Calculated properties

Crystal; Symmetry; System; Method; Remark; Result; lab value
L12-ordered Fe3Pt; -; -; r2SCAN meta-GGA; -; magnetic moment 2.3 μB/atom; saturation moment per atom 2.2 μB (Cu3Au (L1_2) type, ordered, extrapolated to 0 K, magnetization)
Ti5W3In2; P4/mmm; -; r2SCAN meta-GGA; the magnetic order is undecided; magnetic moment 0.0 μB/atom; -
dmitryivanovite (monocalcium aluminate); -; -; r2SCAN meta-GGA; -; electronic permittivity by r2SCAN 2.82; -
MgBeH4; Pnma; -; r2SCAN meta-GGA; -; "density 1.05 g/cm³; energy above competing phases 26 meV/atom; cohesive energy 2.63 eV/atom"; -
CrSBr; P-3m1; -; r²SCAN+rVV10 fit to orders; -; "magnon bandwidth by the fit to orders 139 meV; Curie-Weiss temperature by the fit to orders 553 K; mean-field ordering temperature by the fit to orders 553 K"; CrSBr (Pmmn): highest magnon energy 45 meV (roughly, by inelastic neutron scattering, on single crystals)
NiZrWN4; P-1; -; r2SCAN meta-GGA; -; density 7.64 g/cm³; -
Co8Ge; I4/mmm; double counting: fixed, bands: pbesol, kelvin: 600; PBEsol+DMFT at 600 K with a fixed double counting, paramagnetic; -; "paramagnet's gap by DMFT 0.0 eV; mass enhancement by DMFT 2.13; electronic heat capacity coefficient γ by DMFT, per formula unit 141.9 mJ/(mol K²); paramagnet's largest lasting local moment along one axis by DMFT 0.72 μB; largest instantaneous local moment along one axis by DMFT 1.59 μB"; -
W2Fe6C; Pmmm; (120) surface; r2SCAN meta-GGA; -; surface energy 2.6 J/m2; -
FeRh3Al4(110) surface; Im-3m; -; r2SCAN meta-GGA; -; surface energy 2.1 J/m2; -
EuTiCr3As5; P63mc; -; r2SCAN meta-GGA; -; volume 20 Å³/atom; -
YGaMoO6; P21/c; -; r²SCAN+rVV10; -; volume 12 Å³/atom; -
Cu5NbO4; P1; -; r2SCAN meta-GGA; -; magnetic moment 0.0 μB/atom; -